Computed values

crystal	space group	system	theory	remark	result	measured
ScInN2	R-3m	+2.4% biaxial strain in the (0001) plane	PET-OMAD-S (machine-learned potential)	-	volume 12.3 A^3/atom	-
SnO2	P3121	-	GLLB-SC	-	computed bandgap energy 4.12 eV	SnO2 (P42/mnm): band gap = 3.6 eV (n-type)
beta-tin selenide	Cmcm, no. 63	-	rev-vdW-DF2	doubtful: the gap is so narrow that the bands may be inverted	m<sub>h</sub>* (harmonic average over directions) 0.073 m₀	SnSe (Pnma): hole mass = 0.35 m_e (photoemission)
AuCo<sub>4</sub>In<sub>3</sub>	P-6m2, no. 187	P = 5 GPa	DFT-PBEsol	-	computed bandgap energy 0.00 eV	-
Ba<sub>4</sub>Mg<sub>2</sub>In<sub>2</sub>Si<sub>3</sub>Ge	Fmm2, no. 42	uniaxial strain ε = -0.5% along [001]	DFT-PBEsol	-	a 9.156 Å; unit cell dimension b 9.887 Å; lattice constant c 15.75 Å; density ρ 4.587 g/cc; average nearest-neighbor distance ⟨d<sub>NN</sub>⟩ 2.938 Å; smallest first-neighbour distance of barium 3.582 Å	-
zinc-blende CdS	F-43m	-	PET-OMat-S+D3(BJ) (machine-learned potential)	-	volume 25.2 A^3/atom	volume = 24.81 Å³/atom (diffraction)
arsenic triselenide (As<sub>2</sub>Se<sub>3</sub>)	-	ultrathin sheet, using the Sb<sub>2</sub>Se<sub>3</sub> cell parameters	RPBE	-	valence band maximum below the vacuum level 5.39 eV	-
pyrochlore Sc2Si2O7	Fd-3m	at 6 GPa	HSE03	-	computed smallest valence-to-conduction band gap at the same k-point 5.575 eV	-
D03 triiron silicide	-	-	DFT (r2SCAN)	doubtful; without LO-TO splitting	highest Γ-point phonon frequency 347 1/cm	-
V<sub>2</sub>Te<sub>2</sub>P	-	ultrathin sheet	DFT (r2SCAN)	-	heat of formation -0.53 eV per atom	-
α-quartz germanium dioxide	P3<sub>2</sub>21, no. 154	-	DFT (r2SCAN)	doubtful: it includes the strain energy of another functional's geometry	energy relative to the I-4m2 phase -28.71 meV per atom	-
ordered HgTe<sub>0.5</sub>S<sub>0.5</sub>	R-3m, no. 166	using the Pb<sub>2</sub>TeS cell parameters	DFT-PBE	-	average nearest-neighbor distance ⟨d<sub>NN</sub>⟩ 3.094 Å; ⟨d⟩ from the Hg site to its 6 NNs 3.145 Å	-